crystal & symmetry & system & functional & remark & result & measured \\
\hline
HfO₄Si & Ima2, No. 46 & at a pressure of 3 GPa & revTPSS & - & volume per atom 18.9 A^3/atom & HfO4Si (I41/amd) at ambient pressure: volume = 10.73 Å³/atom (diffraction) \\
AgSi₂Zr & P4/nmm, No. 129 & - & PBEsol & - & E_f -0.46 eV atom⁻¹ & - \\
O₄SiTi & F4̄3m, No. 216 & - & PBE & without LO-TO splitting & highest optical phonon frequency at Γ 1053 cm⁻¹ & - \\
SiSn & Cm & -0.75% uniaxial strain along [010] & r²SCAN & - & maximum first-shell bond length around tin 2.821 Å; average lateral strain 0.151 % & - \\
In3GaN4 & C2/m & +0.8% biaxial strain in the (001) plane & GFN1-xTB (tight binding) & - & volume per atom 13.5 A^3/atom & - \\
SnMgO2 & P4mm & at 8 GPa & r2SCAN+D3(BJ) & - & calculated smallest direct gap 1.839 eV & - \\
MoN₆W₅ & P6̄m2, No. 187 & (0001) biaxial strain, ε = +0.5% & PET-OMat-S (machine-learned potential) & - & volume per atom 10.4 A^3/atom & - \\
CuF₄Mn & Cmmm, No. 65 & - & PBE+U & - & magnetic moment per atom 0.67 μB/atom & - \\
2H-WSe2 & P63/mmc & at 2 GPa & rev-vdW-DF2 & - & volume per atom 19.8 A^3/atom & WSe2 (P63/mmc) at ambient pressure: volume = 20.26 Å³/atom (diffraction) \\
Ca₂O₆PbZr & P4/mmm, No. 123 & - & MACE-MPA-0 (machine-learned potential) & - & frequency of the lowest Γ-point optical mode (negative values denote imaginary frequencies) -169.1 cm⁻¹ & - \\
InSb & C2/m, No. 12 & - & PET-OMAD-S (machine-learned potential) & - & volume per atom 26.2 A^3/atom & InSb (F-43m): volume = 33.98 Å³/atom (diffraction) \\
GeO₅Zn₄ & R3m, No. 160 & - & r²SCAN & - & volume per atom 12.6 A^3/atom & - \\
ordered Al₀.₇₅In₀.₂₅P & P4̄3m, No. 215 & (001) biaxial strain, ε = +0.5% & GFN1-xTB (tight binding) & - & volume per atom 22.8 A^3/atom & - \\
Ti5Mo2C3N4 & Cm & -3% biaxial strain in the (001) plane & PBEsol & - & unit cell dimension a 12.71 Å; lattice constant b 2.913 Å; unit-cell parameter c 7.529 Å; ρ_calc 6.685 g/cm^3; mean nearest-neighbor separation 2.060 Å; d_min(Ti–first shell) 2.043 Å & - \\
ordered Ga₀.₈Al₀.₂P & Cm, No. 8 & (001) biaxial strain, ε∥ = +2%, ε⊥ = 0 & PBEsol & doubtful & CBM effective mass 0.20 m_e & - \\
AlAsIn₂Sb₂ & P3m1, No. 156 & (0001) biaxial strain, ε = +2.4% & PBEsol & - & volume per atom 31.4 A^3/atom & - \\
ordered In₀.₅Ga₀.₅N & Cm, No. 8 & -3% strain applied along the [001] axis & PET-OMat-S (machine-learned potential) & - & volume per atom 13.5 A^3/atom & - \\
ordered CdTe₀.₅S₀.₅ & P4̄m2, No. 115 & - & HSE06 & - & calculated energy gap 1.43 eV & - \\
ordered W₀.₅Mo₀.₅S₀.₂₅Se₁.₇₅ & P3m1, No. 156 & (0001) biaxial strain, ε = -2.4% & PBE+D3(BJ) & - & volume per atom 18.7 A^3/atom & - \\
ordered W₀.₅Mo₀.₅S₂ & P6̄m2, No. 187 & (0001) biaxial strain, ε = -1.2% & r²SCAN & - & CBM effective mass 0.51 m_e & - \\
ordered Cd₂SnS₂Te₀.₅Se₀.₅ & Amm2, No. 38 & - & PET-OMAD-S (machine-learned potential) & - & bulk modulus B 47 GPa & - \\
MoO₃ & Cmcm, No. 63 & - & rSCAN & doubtful: it includes the strain energy of another functional's geometry & total energy with respect to the P21/m structure 19.91 meV/atom & - \\
ordered Ga₀.₅In₀.₅As₀.₅Sb₀.₅ & P3m1, No. 156 & - & PBE+D3 & - & E_f -0.21 eV atom⁻¹ & - \\
ordered CuS₀.₅Se₀.₅ & P3m1, No. 156 & (100) biaxial strain, ε∥ = -3%, ε⊥ = 0 & revPBE & - & average DOS within approximately ±0.4 eV of the Fermi level 0.336 states/eV per atom & - \\
ordered MgScAl₀.₅Ga₀.₅O₄ & Pm, No. 6 & +1.6% strain applied along the [100] axis & LDA & - & maximum first-shell bond length around gallium 1.936 Å; average lateral strain -0.533 % & - \\
simple cubic Sn & - & - & PBEsol & - & average Fermi velocity 13.38 10⁵ m/s & - \\
GaInO₄Zn & R3m, No. 160 & (0001) biaxial strain, ε = +0.75% & PBE & - & calculated smallest direct gap 1.108 eV & unstrained GaInO4Zn (R-3m): band gap = 3.5 eV (single crystal) \\
Cr₃Li₂O₈Te & R3̄m, No. 166 & - & PBEsol & - & volume per atom 10.8 A^3/atom & - \\
GaInAsBi & R3m & - & PET-MAD-S 1.6 (machine-learned potential) & - & bulk modulus B 47 GPa & - \\
ordered Sn₀.₅Ge₀.₅S₀.₂₅Se₀.₇₅ & R3̄m, No. 166 & (0001) biaxial strain, ε = +2.4% & PET-MAD-S 1.6 (machine-learned potential) & - & elastic strain energy 6.799 meV/atom; direction-averaged in-plane stress σip (positive for tension) 1.869 GPa & - \\
Cl₂IK₃ & P6̄m2, No. 187 & - & MACE-MPA-0 (machine-learned potential) & - & elastic stiffness c44 7.36 GPa & - \\
AsPSrZn₂ & P3m1, No. 156 & - & PBEsol & - & hole conductivity effective mass (directional harmonic mean) 0.166 m_e & - \\